Computed values

1. Zn<sub>12</sub>ZrGe<sub>5</sub>O<sub>24</sub> (P1), (01-1)-oriented surface: r2SCAN surface energy per unit area 1.09 J m-2
2. 2H-tungsten disulfide, Fe replacing W (FeW): the study of a defect (r²SCAN+rVV10, against HSE06's band edges) defect formation energy E<sub>f</sub> (E<sub>F</sub> at midgap, most favorable chemical potentials) 2.22 eV
3. Pd<sub>5</sub>Be<sub>4</sub>Zn (P4/mmm): r2SCAN E<sub>form</sub> -0.58 eV per atom
4. CrV3O6 (P1), neutral V vacancy, V-rich: r²SCAN+U E<sub>f</sub> 3.95 eV
5. NaPrTe<sub>2</sub> (R-3m): r²SCAN+rVV10 average volume per atom 33.5 Å³ per atom [experiment: NaPrTe2 (Fd-3m): volume 33.19 Å³/atom (diffraction)]
6. grossular garnet Ca<sub>3</sub>Al<sub>2</sub>Si<sub>3</sub>O<sub>12</sub>: r2SCAN average volume per atom 10.4 Å³ per atom [experiment: volume 10.38 Å³/atom (205 K, diffraction)]
7. YGa<sub>3</sub> (P6<sub>3</sub>/mmc), (30-31)-oriented surface: r²SCAN+rVV10 WF 4.30 eV
8. ZrSb (P2<sub>1</sub>3), (210)-oriented surface: r2SCAN surface energy per unit area 1.22 J m-2